First-principles data

CsBeBrCl2 (Cc), +2.4% uniaxial strain along [100] | DFT (r2SCAN) | V/N: 32.0 Å^3/atom
trigonal Al5GaSbAs5 (P3m1, trigonal), -4.5% (0001) biaxial strain | SevenNet-0 (machine-learned potential) | V/N: 23.1 Å^3/atom
HfZrSe2Te2 (P-3m1) | r2SCAN+rVV10 | lowest zone-center optical phonon frequency (negative if imaginary): 21.73 1/cm
monoclinic AgCuIn2 (Pm, monoclinic) | WC | density of electronic states g(E) within roughly 0.2 eV on either side of the Fermi level: 0.340 states/eV per atom
monoclinic SnAuAg4 (C2, monoclinic) | rev-vdW-DF2 | theoretical bandgap: 0.00 eV
Cu3AlS4 (I-42m), +0.75% uniaxial strain along [001] | hybrid DFT (HSE06) | density of electronic states g(E) within roughly 0.2 eV on either side of the Fermi level: 0.578 states/eV per atom | E_strain: 0.037 meV atom⁻¹ | uniaxial normal stress (compression negative): 0.278 GPa
Al5P3AsSb (R3m) | r2SCAN+rVV10 | V/N: 22.5 Å^3/atom
hexagonal GaKO2 (P6_3/mmc, hexagonal) | DFT (PBEsol) | V/N: 12.0 Å^3/atom; vs measured: GaKO2 (Pbca): volume 15.07 Å³/atom (diffraction)